Calculated properties

Formula, Space group, System, Functional, Remark, Result, expt.
CrPd2O4, No. 227, -, PBE+U, -, lattice parameter a 8.803 Å, -
ordered Ge0.25Si0.75O2, No. 47, "+2.4% biaxial strain in the (001) plane, other dimensions held", PET-OMAD-S+D3(BJ) (machine-learned potential), -, energy difference ΔE with respect to the unstrained lattice 22.43 meV/atom; ⟨σ_∥⟩ (tension positive) 17.58 GPa, -
Pt2Si, No. 58, -, PBEsol, -, calculated band gap 0.00 eV, -
FePO3, No. 12, -, LDA+U, not the ground state, net spin moment 0.00 μB per atom, -
ordered Hf0.5Zr0.25Ti0.25O2, No. 25, -, LDA, -, calculated band gap 2.28 eV, -
MoNb, No. 65, -, MACE-MPA-0 (machine-learned potential), -, V/N 16.8 Å³ per atom, -
GaB5N3P3, No. 187, -, rev-vdW-DF2, -, E_form 0.14 eV per atom, -
BaSrTi2O6, P4/mmm, +0.5% uniaxial strain along [001], PBEsol, -, calculated direct band gap 1.974 eV, "BaSrTi2O6 (alloy, Pm-3m): smallest direct gap = 3.96 eV (film, optical transmittance)"
WZnO4, No. 13, -, rVV10, -, Debye temperature from elastic constants 376.2 K, -
Zr2N, No. 136, -, PET-OMat-S (machine-learned potential), -, V/N 16.2 Å³ per atom, -
Hf2Pb3S7, No. 139, -, r²SCAN, doubtful: it includes the strain energy of another functional's geometry, E_form -1.06 eV per atom, -
CdZn9, Amm2, -, r²SCAN, "doubtful: the k-mesh, or the interpolation on it, may be too coarse", density of states within about 0.2 eV of the Fermi energy 0.223 states/eV per atom, -
Os, P63/mmc, +2% biaxial strain in the (11-20) plane, SevenNet-l3i5 (machine-learned potential), without LO-TO splitting, maximum zone-center phonon frequency (no LO-TO splitting) 177 1/cm, -
Pd9PtFeMn, No. 156, -, PBEsol, -, V/N 14.3 Å³ per atom, -
NbO2, No. 141, at 3 GPa, PET-OMAD-S (machine-learned potential), -, V/N 11.5 Å³ per atom, NbO2 (I41/a) at ambient pressure: volume = 11.72 Å³/atom (diffraction)
Ru3Ta, No. 221, -, r²SCAN, -, V/N 14.6 Å³ per atom, -